intermetallic SrAu2Sn2 (space group I4/mmm) was studied in rev-vdW-DF2, where its mean atomic volume equals 26 Å³ per atom. Within DFT-PBEsol, TiSi3C4 (space group P3m1) (+1.6% uniaxial strain along [1-100]) is found to have a mean atomic volume of 11 Å³ per atom. Within vdW-DF-C09, intermetallic LaAuZn2Sn (space group I4mm) is found to have a mean atomic volume of 22 Å³ per atom. Within DFT-HSE06, intermetallic V4Mo (space group R-3m) (at 16 GPa) is found to have a mean atomic volume of 13 Å³ per atom. intermetallic TaRu3Ga2 (space group P4/mmm) was studied in DFT-HSE06, where its mean atomic volume equals 14 Å³ per atom. ordered Al0.5Ga0.5Te (space group P4/mmm) was studied in DFT (LDA), where its mean atomic volume equals 24 Å³ per atom. Ca4Nb2O9 (space group P63/m) was studied in MACE-MPA-0 (machine-learned potential), where its mean atomic volume equals 14 Å³ per atom. magnesium cadmium mercury telluride (MgCd2HgTe4) (space group P3m1) was studied in HISS+SOC, where its mean atomic volume equals 34 Å³ per atom. CuSc3N2S2 (space group P-4m2) was studied in MACE-MPA-0 (machine-learned potential), where its mean atomic volume equals 17 Å³ per atom. Sb3GaS4Te2 (space group Cm) was studied in SOGGA, where its mean atomic volume equals 30 Å³ per atom. zinc vanadium oxide (Zn2VO4) (space group Fd-3m) was studied in DFT-PBEsol, where its mean atomic volume equals 10 Å³ per atom. Within DFT (LDA), SnPtGe (space group F-43m) is found to have a mean atomic volume of 20 Å³ per atom. Within DFT-PBEsol, ordered Si0.75Ge0.25O2 (space group P1) is found to have a mean atomic volume of 16 Å³ per atom. Within DFT-PBEsol, intermetallic Sc4Au3Tl (space group R-3m) (at 3 GPa) is found to have a mean atomic volume of 19 Å³ per atom. CuGa3As2Te2 (space group P-4m2) was studied in PET-OMat-S+D3(BJ) (machine-learned potential), where its mean atomic volume equals 25 Å³ per atom. BaVO2H (space group P4/mmm) was studied in DFT-PBEsol, where its mean atomic volume equals 12 Å³ per atom. Within DFT-HSE06, rubidium sodium zinc sulfide (RbNaZnS2) (space group C2/c) is found to have a mean atomic volume of 26 Å³ per atom. Within DFT-HSE06, GaAsSiO (space group P4/nmm) is found to have a mean atomic volume of 17 Å³ per atom. Ag3AuTeSe (space group R3) (-1.6% biaxial strain in the (0001) plane) was studied in DFT-HSE06, where its mean atomic volume equals 24 Å³ per atom. Within DFT-HSE06, PbSi2CGe2 (space group Imm2) is found to have a mean atomic volume of 22 Å³ per atom. Within DFT-r2SCAN, intermetallic CoNi2Zn3 (space group P4/mmm) is found to have a mean atomic volume of 11 Å³ per atom. Within HSE06+D3(BJ), TaMoS3Te (space group P3m1) is found to have a mean atomic volume of 19 Å³ per atom. Within SevenNet-0 (machine-learned potential), Ta2O5 (space group Cmmm) is found to have a mean atomic volume of 14 Å³ per atom. Experiment gives Ta2O5 (Pmmm) a volume of 12.73 Å³/atom (diffraction). Within PET-OMat-S+D3(BJ) (machine-learned potential), cesium barium phosphide (CsBaP) (space group P4/nmm) is found to have a mean atomic volume of 42 Å³ per atom.